DFT results

* RhNiCu₄ (P4/mmm): LDA (remark: doubtful: it includes the strain energy of another functional's geometry) enthalpy of formation 0.1 eV/atom
* LaRhGeO (P4/nmm): HSE06 (remark: doubtful: it includes the strain energy of another functional's geometry) enthalpy of formation -2.1 eV/atom
* SnPt₄Se₁₀ (P-3m1): LDA (remark: doubtful: it includes the strain energy of another functional's geometry) enthalpy of formation -0.4 eV/atom
* HfZrTaTiO₈ (P2): r²SCAN enthalpy of formation -3.5 eV/atom
* trititanium aluminide (Pmmn): TM (remark: doubtful: it includes the strain energy of another functional's geometry) enthalpy of formation -0.3 eV/atom [expt.: Ti3Al (P63/mmc): formation enthalpy -96 kJ/mol, or -0.25 eV/atom]
* Pd₅Zn₄Al (P4/mmm): r2SCAN+SOC (remark: doubtful: it includes the strain energy of another functional's geometry) enthalpy of formation -0.7 eV/atom
* W₄TeS₇ (Pm): MS-PBEl (remark: doubtful: it includes the strain energy of another functional's geometry) enthalpy of formation -0.5 eV/atom
* Ti₂IrSi₂ (P4/mbm): N12 enthalpy of formation -1.1 eV/atom
* Mg₂YCu₉ (R-3m): LDA (remark: doubtful: it includes the strain energy of another functional's geometry) enthalpy of formation -0.2 eV/atom
* TaVO5 (Pnma): MS-B86bl (remark: doubtful: it includes the strain energy of another functional's geometry) enthalpy of formation -2.5 eV/atom
* Ag₂TeS₂Se (Cmc2₁): PET-OMAD-S (machine-learned potential) enthalpy of formation 0.0 eV/atom
* Pd₅Al₂ (C2/c): AM05 (remark: doubtful: it includes the strain energy of another functional's geometry) enthalpy of formation -0.7 eV/atom